1. potassium arsenide [P6_3/mmc]: G0W0 from r²SCAN minimum direct G0W0 band gap (r2SCAN starting point) 0.99 eV, Eg,dir − Eg (G0W0 on r2SCAN) 0.03 eV
2. silicon dioxide [Ama2], start: r²SCAN: G0W0 from r²SCAN minimum direct G0W0 band gap (r2SCAN starting point) 9.68 eV, Eg,dir − Eg (G0W0 on r2SCAN) 0.00 eV; vs experiment: SiO2 (P42/mnm): optical gap 8.75 eV (single crystal, 290 K, optical absorption threshold)
3. CaH(NH2) [Pnma]: G0W0 from r²SCAN minimum direct G0W0 band gap (r2SCAN starting point) 6.65 eV, Eg,dir − Eg (G0W0 on r2SCAN) 0.26 eV
4. Ra3(O2)F4 [C2/m], start: r²SCAN: G0W0 from r²SCAN minimum direct G0W0 band gap (r2SCAN starting point) 6.12 eV, Eg,dir − Eg (G0W0 on r2SCAN) 0.46 eV
5. cesium thorium chloride Cs2ThCl6 [P-3m1], start: r²SCAN: G0W0 from r²SCAN minimum direct G0W0 band gap (r2SCAN starting point) 7.91 eV, Eg,dir − Eg (G0W0 on r2SCAN) 0.00 eV
6. sodium thorium chloride Na3ThCl7 [P6_3mc], start: r²SCAN: G0W0 from r²SCAN minimum direct G0W0 band gap (r2SCAN starting point) 7.49 eV, Eg,dir − Eg (G0W0 on r2SCAN) 0.07 eV
7. NaLi5O3 [Amm2], start: r²SCAN: G0W0 from r²SCAN minimum direct G0W0 band gap (r2SCAN starting point) 7.04 eV, Eg,dir − Eg (G0W0 on r2SCAN) 0.00 eV
8. KLa(O2)2 [I-42d], start: r²SCAN: G0W0 from r²SCAN minimum direct G0W0 band gap (r2SCAN starting point) 6.50 eV, Eg,dir − Eg (G0W0 on r2SCAN) 0.00 eV
9. rubidium nickel selenide Rb2Ni3Se4 [Fddd], start: r²SCAN: G0W0 from r²SCAN minimum direct G0W0 band gap (r2SCAN starting point) 1.38 eV, Eg,dir − Eg (G0W0 on r2SCAN) 0.10 eV
10. cesium scandium selenide CsScSe2 [R-3m]: G0W0 from r²SCAN minimum direct G0W0 band gap (r2SCAN starting point) 3.61 eV, Eg,dir − Eg (G0W0 on r2SCAN) 0.76 eV
11. sodium indium sulfide NaInS2 [R-3m], start: r²SCAN: G0W0 from r²SCAN minimum direct G0W0 band gap (r2SCAN starting point) 3.53 eV, Eg,dir − Eg (G0W0 on r2SCAN) 0.24 eV
12. YAsOSe2 [C2/c]: G0W0 from r²SCAN minimum direct G0W0 band gap (r2SCAN starting point) 1.53 eV, Eg,dir − Eg (G0W0 on r2SCAN) 0.00 eV
13. potassium cadmium phosphide KCdP7 [P321], start: r²SCAN: G0W0 from r²SCAN minimum direct G0W0 band gap (r2SCAN starting point) 3.24 eV, Eg,dir − Eg (G0W0 on r2SCAN) 0.00 eV
14. brucite magnesium dihydroxide: G0W0 from r²SCAN minimum direct G0W0 band gap (r2SCAN starting point) 8.40 eV, Eg,dir − Eg (G0W0 on r2SCAN) 0.00 eV
15. rubidium indium hydride RbInH2 [Cmcm], start: r²SCAN: G0W0 from r²SCAN minimum direct G0W0 band gap (r2SCAN starting point) 1.99 eV, Eg,dir − Eg (G0W0 on r2SCAN) 0.02 eV
16. lanthanum yttrium nitride LaYN2 [R-3m]: G0W0 from r²SCAN minimum direct G0W0 band gap (r2SCAN starting point) 0.93 eV, Eg,dir − Eg (G0W0 on r2SCAN) 0.13 eV
17. Sc-Ta-Pt-Sn compound ScTaPt2Sn2 [I-42d], start: r²SCAN: G0W0 from r²SCAN minimum direct G0W0 band gap (r2SCAN starting point) 1.47 eV, Eg,dir − Eg (G0W0 on r2SCAN) 0.00 eV
18. orthorhombic CsPbCl3 [Pnma], start: r²SCAN: G0W0 from r²SCAN minimum direct G0W0 band gap (r2SCAN starting point) 4.34 eV, Eg,dir − Eg (G0W0 on r2SCAN) 0.00 eV
19. NdBr2F [P6_3/mmc]: G0W0 from r²SCAN (remark: 4f levels left out) minimum direct G0W0 band gap (r2SCAN starting point) 6.36 eV, Eg,dir − Eg (G0W0 on r2SCAN) 0.00 eV
20. barium calcium cadmium antimonide BaCaCdSb2 [Cmc2_1], start: r²SCAN: G0W0 from r²SCAN minimum direct G0W0 band gap (r2SCAN starting point) 1.32 eV, Eg,dir − Eg (G0W0 on r2SCAN) 0.24 eV
21. calcium yttrium beryllium nitride Ca2Y2BeN4 [I4/mmm], start: r²SCAN: G0W0 from r²SCAN minimum direct G0W0 band gap (r2SCAN starting point) 1.81 eV, Eg,dir − Eg (G0W0 on r2SCAN) 0.00 eV
22. trisodium vanadate [P6_3mc], start: r²SCAN: G0W0 from r²SCAN minimum direct G0W0 band gap (r2SCAN starting point) 6.71 eV, Eg,dir − Eg (G0W0 on r2SCAN) 0.00 eV
23. Li3VS4 [P-43m], start: r²SCAN: G0W0 from r²SCAN minimum direct G0W0 band gap (r2SCAN starting point) 4.36 eV, Eg,dir − Eg (G0W0 on r2SCAN) 0.27 eV
24. phenakite-type LiAlGeO4, start: r²SCAN: G0W0 from r²SCAN minimum direct G0W0 band gap (r2SCAN starting point) 7.47 eV, Eg,dir − Eg (G0W0 on r2SCAN) 0.02 eV
25. NaB2F7 [R-3], start: r²SCAN: G0W0 from r²SCAN minimum direct G0W0 band gap (r2SCAN starting point) 14.29 eV, Eg,dir − Eg (G0W0 on r2SCAN) 0.07 eV
26. radium hafnium oxide Ra2HfO4 [I4/mmm], start: r²SCAN: G0W0 from r²SCAN minimum direct G0W0 band gap (r2SCAN starting point) 5.24 eV, Eg,dir − Eg (G0W0 on r2SCAN) 0.20 eV
27. Cs3Au2N3 [C2/m], start: r²SCAN: G0W0 from r²SCAN minimum direct G0W0 band gap (r2SCAN starting point) 3.77 eV, Eg,dir − Eg (G0W0 on r2SCAN) 0.56 eV
28. cesium calcium scandium iodide Cs2CaScI6 [P-6m2], start: r²SCAN: G0W0 from r²SCAN minimum direct G0W0 band gap (r2SCAN starting point) 1.49 eV
29. strontium magnesium iron hydride SrMg2FeH8 [P-3m1], start: r²SCAN: G0W0 from r²SCAN minimum direct G0W0 band gap (r2SCAN starting point) 3.39 eV, Eg,dir − Eg (G0W0 on r2SCAN) 0.14 eV
30. NiPS [P21/c], start: r²SCAN: G0W0 from r²SCAN minimum direct G0W0 band gap (r2SCAN starting point) 0.93 eV
31. cubic perovskite cesium calcium fluoride, start: r²SCAN: G0W0 from r²SCAN minimum direct G0W0 band gap (r2SCAN starting point) 11.40 eV, Eg,dir − Eg (G0W0 on r2SCAN) 0.00 eV
32. antifluorite K2PtCl6 [Fm-3m], start: r²SCAN: G0W0 from r²SCAN minimum direct G0W0 band gap (r2SCAN starting point) 4.16 eV, Eg,dir − Eg (G0W0 on r2SCAN) 0.00 eV